[HSE06] TiBiFe2O6 in R3: magnetic moment = 0.10 μB/atom
[PBE+D3(BJ)] Al4Se3S in P3m1, +1.5% biaxial strain in the (0001) plane: energy relative to the unstrained cell = 3.717 meV/atom, mean in-plane stress, positive in tension = 1.681 GPa
[PBE+D3(BJ)] zinc-blende AlN: mean electronic relative permittivity = 4.582, long-wavelength refractive index (mean over directions) = 2.141, birefringence (extraordinary less ordinary index) = 0.000 [experiment: electronic permittivity = 4.2 (zinc blende); AlN (P63mc): refractive index = 2.15 (infrared)]
[HSEsol] TiF3, nanosheet, in-plane strain: +1%, biaxial (remark: doubtful: this k-mesh is coarse for a metal): electron affinity = 4.06 eV
[r2SCAN] ScZnInO4 in R3m, ε_biax = +2.25% in the (11-20) plane: volume = 13.0 Å³/atom
[PBEsol] HfZrO4 in P-4m2, +0.8% uniaxial strain parallel to [110]: static dielectric constant = 62.4 [experiment: Hf0.5Zr0.5O2 (orthorhombic Pca2_1 (ferroelectric), Pca21): static permittivity = 32 (film, 10 nm, 300 K, capacitance-electric field measurement)]
[PET-OMat-S (machine-learned potential)] In2GaPAs2 in Immm: shear modulus (Hill average) = 23.89 GPa, Young's modulus (Hill average) = 63.34 GPa, Poisson's ratio (Hill average) = 0.325, longitudinal speed of sound in a polycrystal = 3.875 km/s, transverse speed of sound in a polycrystal = 1.971 km/s, elastic Debye temperature = 236.1 K
[PBEsol] InSbS4 in Cmmm, pressurized to 8 GPa: longest distance from S to its first shell of neighbours = 2.545 Å, change in volume = -9.444 %
[CHGNet 0.3.0 (machine-learned potential)] TlSe-type TlInTe2 in I4/mcm, ε_biax = -1% in the (110) plane: volume = 35.5 Å³/atom [experiment: unstrained TlInTe2 (I4/mcm): volume = 32.28 Å³/atom (diffraction)]
[Stillinger-Weber (force field)] CdZn4S5 in I-4m2: shear modulus (Hill average) = 26.16 GPa, Young's modulus (Hill average) = 70.32 GPa, elastic constant C11 = 121.0 GPa, elastic constant C12 = 48.97 GPa, elastic constant C13 = 58.02 GPa, elastic constant C33 = 104.0 GPa
[PBE] Al8P3As5 in Cm, Cm-ordered, unlike-pair fraction 54%: volume = 22.5 Å³/atom
[r2SCAN] PbFCl-type BaFI, -2.25% uniaxial strain parallel to [110] (remark: doubtful: it relaxed to a cell whose proportions differ from the given one's by over 8%; without LO-TO splitting): highest zone-center phonon = 252 cm-1
[PBE0] Pb3HfZr2O9 in Cmmm: computed smallest direct gap = 4.219 eV
[revPBE] Cd2SSe in Pmn21: volume = 29.1 Å³/atom
[LDA] Re2SSe3 in P3m1, keeping the W2SSe3 lattice: density of states within about 0.2 eV of the Fermi level = 0.818 states/eV per atom
[PBEsol] InSbS3, nanosheet, keeping the InSbSe3 lattice: lowest optical phonon at the zone centre (negative if imaginary) = 42.66 cm⁻¹
[HSE06@PBE] 8H-ZnS in P63mc: computed smallest direct gap = 3.344 eV [experiment: band gap = 3.83 eV (8H)]
[PBEsol] Mo4MnFeB4 in P4/m: lattice constant a = 5.723 Å, lattice constant c = 3.139 Å, density = 8.687 g/cm³, mean distance to the nearest neighbour = 2.120 Å, shortest distance from Fe to its first shell of neighbours = 2.308 Å, longest distance from Fe to its first shell of neighbours = 2.308 Å
[r2SCAN+D3(BJ)] Al2SeS in P-6m2, (0001) in-plane biaxial strain of +2.25%, no out-of-plane cell relaxation: computed band gap = 1.54 eV
[PBE+SOC] L10 PtZn in P4/mmm, pressurized to 6 GPa: density of states within about 0.2 eV of the Fermi level = 0.221 states/eV per atom, mean Fermi velocity = 10.89 10⁵ m/s
[PET-OMat-S (machine-learned potential)] VIrSi in P-62m: shear modulus (Hill average) = 84.42 GPa, Young's modulus (Hill average) = 222.0 GPa, elastic constant C11 = 335.0 GPa, elastic constant C12 = 146.1 GPa, elastic constant C13 = 154.5 GPa, elastic constant C33 = 241.1 GPa
[SevenNet-l3i5 (machine-learned potential)] cubic CaHfO3, pressurized to 4 GPa: volume = 13.5 Å³/atom
[PBE+U] 1T-Li2MnO2, uniaxial [0001] strain of +1.5%, laterally clamped: magnetic moment = 1.00 μB/atom
[revPBE] LiZn in Pm-3m: formation energy = -0.14 eV/atom
[PBE] Pb3SiGe4 in P-43m: density = 6.472 g/cm³, mean distance to the nearest neighbour = 2.599 Å, lattice constant a = 6.225 Å, mean distance from the Pb site to its 4 nearest neighbours = 2.768 Å
[PET-OMat-S (machine-learned potential)] YInBN3 in I4mm: volume = 13.2 Å³/atom
[MACE-MPA-0 (machine-learned potential)] h-BN, P63/mmc starting geometry (remark: doubtful: it includes the strain energy of another functional's geometry): energy relative to the Fmm2 structure = 3.710 meV/atom
[PW91] Zn5S2Se2Te in I-4m2: computed band gap = 0.97 eV
[r2SCAN+D3(BJ)] Mg4SiGe in P4/mmm, -1.5% uniaxial strain along [100]: volume = 20.7 Å³/atom
[PET-OMat-S (machine-learned potential)] PbFe2SnO6 in P4/mmm: volume = 12.0 Å³/atom
[PBEsol] In2GeSiO7 in Cm, ε_biax = -1.6% in the (100) plane: computed band gap = 2.49 eV
[r2SCAN] SrTi2ZrO6 in P4/mmm, pressurized to 8 GPa: density of states within about 0.2 eV of the Fermi level = 0.470 states/eV per atom